DFT results

We ran LDA on SnGeSi6 (space group P-42m, No. 111) and found that its formation energy is 0.1 eV per atom.
We ran PET-OMAD-S (machine-learned potential) on SnSi2CGe2 (space group Cm, No. 8) and found that its formation energy is 0.3 eV per atom.
We ran PET-MAD-S 1.6+D3(BJ) (machine-learned potential) on Mg3Zn5O8 (space group Cm, No. 8) ((100) in-plane biaxial strain of -2.25%) and found that its energy relative to the unstrained cell is 8.043 meV/atom and its mean in-plane stress, positive in tension is -5.061 GPa.
When InAlO3 (space group P6_3/mmc, No. 194) (+1% (0001) biaxial strain, out-of-plane dimension fixed) is calculated with PBEsol, the lowest optical phonon at the zone centre (negative if imaginary) is 90.83 cm⁻¹, the mean electronic relative permittivity is 4.007, the long-wavelength refractive index (mean over directions) is 2.002 and the birefringence (extraordinary less ordinary index) is -0.053.
When ilmenite-type zinc metatitanate (space group R-3, No. 148) is calculated with HSEsol, the calculated smallest direct gap is 4.644 eV. Measurements on it find a band gap of 3.06 eV.
We ran r2SCAN on Al5PAs4 (space group Cm) and found that its mean distance from the Al site to its 4 nearest neighbours is 2.440 Å.
We ran LDA on ZnO (space group P42/mnm) and found that its elastic constant C33 is 254.1 GPa, its elastic constant C44 is 32.65 GPa, its Poisson's ratio (Hill average) is 0.391, its longitudinal speed of sound in a polycrystal is 5.831 km/s, its transverse speed of sound in a polycrystal is 2.472 km/s and its elastic Debye temperature is 363.7 K. Experimentally, ZnO (P63mc) has a Poisson's ratio of 0.348 (ceramic, 298 K, 1.8% porosity), a longitudinal speed of sound of 5.96 km/s (Voigt-Reuss-Hill average of measured elastic constants), a transverse speed of sound of 3 km/s and a Debye temperature of 416 K.
When WMoO6 (space group P4cc, No. 103) ((100) in-plane biaxial strain of -1.5%) is calculated with PBE, the calculated smallest direct gap is 0.794 eV.